Calculated properties

1. Al5CuMoW (P4/mmm), under biaxial strain of -1.5% in the (110) plane: DFT (PBE) volume 14 A^3/atom
2. CuNi2W (Fm-3m): DFT (PBEsol) volume 12 A^3/atom
3. AlScLa2O6 (P4/mmm), at 4 GPa: DFT (PBE) volume 12 A^3/atom
4. Sn3CGe2 (I-4m2): vdW-DF-cx volume 25 A^3/atom
5. AlFeLa2O6 (R-3), under biaxial strain of +0.8% in the (0001) plane: PET-OMat-S (machine-learned potential) volume 12 A^3/atom
6. TiNbCN (P3m1): PET-MAD-S 1.6 (machine-learned potential) volume 11 A^3/atom
7. SnMgO2 (Pm): r2SCAN+D3(BJ) volume 16 A^3/atom
8. SnAl3 (Cmmm): WC volume 19 A^3/atom
9. c-elemental silicon: vdW-DF2 volume 22 A^3/atom [lab value: volume 20.02 Å³/atom (300 K, diffraction)]
10. TlPb2 (P6/mmm): vdW-DF-cx volume 31 A^3/atom
11. tetragonal lead titanium oxide, +0.8% uniaxial deformation along [110]: DFT (PBEsol) volume 13 A^3/atom [lab value: unstrained PbTiO3 (P4mm): volume 12.68 Å³/atom (298 K, diffraction)]
12. Ta2GaScO8 (Imm2), at 10 GPa: DFT (PBE) volume 11 A^3/atom